Calculated properties

[DFT (PBEsol)] B1 gallium monophosphide (remark: without LO-TO splitting): highest phonon wavenumber at q = 0 (without LO–TO splitting) = 161 cm-1; vs lab value: GaP (F-43m): highest zone-centre phonon 366 cm⁻¹ (300 K, infrared reflectivity)
[DFT-LDA] Pt1 Rh3 in I4/mmm, no. 139: V/N = 13.6 Å3/atom
[DFT (PBEsol)] As1 Pd1 Rh1 in F-43m, no. 216: frequency of the lowest Γ-point optical mode (negative values denote imaginary frequencies) = 185.2 cm-1
[GAM] Al1 Ga1 N1 P1 in I-4m2, no. 119 (remark: doubtful: the cell and its end members may not have kept one structure): ΔE_mix vs. P4/mmm Ga2PN and P4/mmm Al2PN = 23.6 meV atom⁻¹